Calculated properties

In8As3Sb5 (R3m), neutral In vacancy (site 2 of 8), 48-atom cell; r²SCAN; mean outward shift of the defect site's first shell of neighbours: -0.451 Å; largest shift of a host atom: 0.466 Å
SmTl3 (Pm-3m); GGA-PBEsol; lattice constant a: 4.753 Å; density: 11.81 g/cm³; mean distance to the nearest neighbour: 3.361 Å; shortest distance between two atoms: 3.361 Å [measured: a = 4.713 Å (diffraction)]
As3Se4 (R-3m), two-dimensional (2D) nanosheet, 1 layer; rVV10; cleavage energy: 0.4 J/m²
Nb2Mo2AlC3 (P63/mmc), W substituting for Mo, 25% W; LDA; density of states within about 0.4 eV of the Fermi level: 0.460 states/eV per atom
Ti5As3 (P6_3/mcm), neutral Ti vacancy (V_Ti) (5-fold site), 32-atom cell; GGA-PBEsol; density of states within about 0.4 eV of the Fermi level: 0.811 states/eV per atom
MgTlO6I (P312), neutral Mg self-interstitial (Mg_i), 27-atom cell, from the pure elements; MACE-MPA-0+D3(BJ) (machine-learned potential); formation energy: -4.2 eV
Ca2AuCuP2 (P-6m2), neutral Au-on-Ca antisite, 24-atom cell, from the pure elements; r²SCAN+SOC; formation energy: 3.5 eV
Cs2Te3 (Immm); PET-MAD-S 1.6 (machine-learned potential); bulk modulus: 16 GPa
Ti3TaC2As2 (P3m1), B-on-C substitution (B_C) (next to 6 Ti), 1 in 8; r²SCAN; substitution energy: 0.9 eV
ZnIn2S4, two-dimensional (2D) nanosheet; HSE12s (remark: doubtful); ionization potential: 4.3 eV
ScFe8Al3 (P3m1), neutral Fe vacancy (V_Fe) (site 1 of 4), 36-atom cell; r²SCAN; mean outward shift of the defect site's first shell of neighbours: -0.055 Å; largest shift of a host atom: 0.102 Å
WMo2Se2Te4 (P-6m2), vanadium-on-W substitution, 1 in 4; optPBE-vdW; substitution energy: -0.6 eV
CaIn3 (P6_3/mmc), Na-on-Ca substitution (Na_Ca), 1 in 6; rev-vdW-DF2; density of states within about 0.4 eV of the Fermi level: 0.510 states/eV per atom
Fe5PtPdNi3 (P4mm); HSE; net magnetic moment: 1.9 μB per atom
NaHS (R3m), (11-20) slab, 19.9 Å film; HSE; electron affinity: 1.9 eV
InGa2Sb3 (Cmc21); LDA; formation energy: -0.1 eV per atom